First-principles data

Experimentally, Mn4Nb2O9 (P-3c1) has a volume of 11.74 Å³/atom (diffraction). Mn4Nb2O9 [P-3c1, trigonal] was studied in PBE+D3 (remark: D3 may have made this false), where its volume equals 12 Å³/atom.

In the lab, Ba3Cr2O8 (R-3m) shows a volume of 15.74 Å³/atom (diffraction). Ba3Cr2O8 [R-3m, rhombohedral] was studied in r2SCAN0, where its volume equals 15 Å³/atom.

Measurements on MgAg (Pm-3m) find a volume of 18.16 Å³/atom (diffraction). Within optB88-vdW, B2 MgAg is found to have a volume of 18 Å³/atom.

In experiments on Ti3SiC2 (P63/mmc), the volume is 11.96 Å³/atom (diffraction). Ti3SiC2 MAX phase was studied in GGA-PBE, where its volume equals 12 Å³/atom.

As measured, SiSe2 (Ibam) has a volume of 28.28 Å³/atom (diffraction). Within rVV10, orthorhombic SiSe2 is found to have a volume of 28 Å³/atom.

In experiments on Tl2BiP2S7 (C2/c), the volume is 25.30 Å³/atom (175 K, diffraction). Within GGA-PBEsol, Tl2BiP2S7 [C2/c, monoclinic] is found to have a volume of 25 Å³/atom.

YNiAl2 [Cmcm, orthorhombic] was studied in vdW-DF2, where its volume equals 19 Å³/atom.

As measured, CaBi2 (Cmcm) has a volume of 30.82 Å³/atom (diffraction). Within vdW-DF2, CaBi2 [Cmcm, orthorhombic] is found to have a volume of 35 Å³/atom.

In experiments on ZrAl3 (I4/mmm), the volume is 17.28 Å³/atom (diffraction). Within r2SCAN-L, D023 ZrAl3 [I4/mmm] is found to have a volume of 17 Å³/atom.

In the lab, AgBiP2S6 (P-1) shows a volume of 21.67 Å³/atom (293 K, diffraction). AgBiP2S6 [P-1, triclinic] was studied in BEEF-vdW (remark: it relaxed far from the starting structure), where its volume equals 25 Å³/atom.

Measurements on TmAu (Pm-3m) find a volume of 21.73 Å³/atom (diffraction). CsCl-type TmAu was studied in revPBE, where its volume equals 23 Å³/atom.

In the lab, NbN (Fm-3m) shows a volume of 10.50 Å³/atom (diffraction). NbN [Fm-3m] was studied in PET-OMat (a learned potential that was trained on PBE), at its own relaxed structure and not DFT's, where its volume equals 11 Å³/atom.

Experiment gives Cr5Si3 (I4/mcm) a volume of 12.18 Å³/atom (diffraction). Within PET-OMATPES (a learned potential that was trained on r2SCAN), at its own relaxed structure and not DFT's, Cr5Si3 [I4/mcm] is found to have a volume of 12 Å³/atom.

In the lab, VCl3 (R-3) shows a volume of 22.62 Å³/atom (diffraction). VCl3 [R-3] was studied in HSEsol, where its volume equals 25 Å³/atom.

As measured, NaSc(SeO3)2 (Pnma) has a volume of 14.24 Å³/atom (298 K, diffraction). Within LAK, NaSc(SeO3)2 [Pnma, orthorhombic] is found to have a volume of 14 Å³/atom.

Within revPBE+D3, ThCr2Si2-type LaPd2As2 is found to have a volume of 19 Å³/atom.

In the lab, RbSb (P212121) shows a volume of 42.17 Å³/atom (diffraction). RbSb [P212121] was studied in GGA-PBE, where its volume equals 45 Å³/atom.

Within BEEF-vdW, ordered Ba0.6Sr0.4TiO3 [C2/m, monoclinic] is found to have a volume of 13 Å³/atom.

Measurements on BaNiF4 (Cmc21) find a volume of 14.59 Å³/atom (296 K, diffraction). BaNiF4 [Cmc2_1, orthorhombic] was studied in r2SCAN+D4, where its volume equals 14 Å³/atom.

In experiments on RhGa (Pm-3m), the volume is 13.55 Å³/atom (diffraction). B2 RhGa was studied in HSE06+D3, where its volume equals 13 Å³/atom.

Experiment gives Pd (Fm-3m) a volume of 14.75 Å³/atom (diffraction). Pd was studied in r2SCAN+D4, where its volume equals 15 Å³/atom.

Measurements on TiNiSb (F-43m) find a volume of 16.87 Å³/atom (diffraction). TiNiSb [F-43m, cubic] was studied in r2SCAN0, where its volume equals 17 Å³/atom.

In the lab, GdB6 (Pm-3m) shows a volume of 9.93 Å³/atom (diffraction). Within PBE+D3, GdB6 [Pm-3m, cubic] is found to have a volume of 10 Å³/atom.

Experimentally, BaFeSi4O10 (P4/ncc) has a volume of 14.19 Å³/atom (diffraction). gillespite (BaFeSi4O10) was studied in revPBE+D3 (remark: D3 may have made this false), where its volume equals 15 Å³/atom.